Calculated properties

| compound | symmetry | theory | result | measured |
|---|---|---|---|---|
| tetragonal ZrIn | P4/mmm | r²SCAN with the coupling to phonons | Sommerfeld coefficient γ (r2SCAN, SOC-corrected where applicable) 3.61 mJ/(mol K²) | - |
| InAsS4 | I-4 | r²SCAN+rVV10 | volume per atom 25.3 A^3/atom | - |
| SrFeSbO5 | P-1 | r²SCAN+U | bulk modulus B 103 GPa | - |
| Hf4ZrC4 | I4/m | r²SCAN, from the optical spectrum | conduction-electron plasma energy 3.44 eV | - |
| hexagonal zirconium nitride (ZrN) | P63/mmc | r²SCAN | bulk modulus B 258 GPa | ZrN (Fm-3m): bulk modulus 216 GPa (single crystal, from measured single-crystal elastic constants) |
| tetragonal sulfuryl fluoride (SO2F2) | P41212 | BSE on r²SCAN | linear dichroism in F K-edge XAS 2.28 Mb; BSE core-exciton binding energy of the first F K-edge peak 5.7 eV | - |
| orthorhombic Bi3GaO6 | Cmc21 | r²SCANh | formation enthalpy -1.40 eV per atom | - |
| tetragonal ordered BeSn0.5Si0.5P2 | I-4 | HSE | calculated band gap 1.63 eV | - |